First-principles data

Compound; Space group; System; Theory; Remark; Result; measured
NaMoTl2F6; Fm-3m; -; LDA (VWN); -; maximum spin magnetic moment on a single atom 1.937 Bohr magnetons; -
Ta2MoSe4Te2; P3m1; -3.6% uniaxial strain along [11-20], other dimensions held; r²SCAN+rVV10; without LO-TO splitting; ω_max(Γ) 292 1/cm; -
Sc4TiVNi6; C2/m; at 15 GPa; HSE; -; near-Fermi-level density of states (DOS, window half-width ≈ 0.4 eV) 0.427 states/eV per atom; -
moganite (SiO2); -; +3% biaxial strain in the (100) plane, other dimensions held; r²SCAN; without LO-TO splitting; ω_max(Γ) 1207 1/cm; unstrained SiO2 (rutile (stishovite), P42/mnm): highest zone-centre phonon 967 cm⁻¹ (Raman scattering)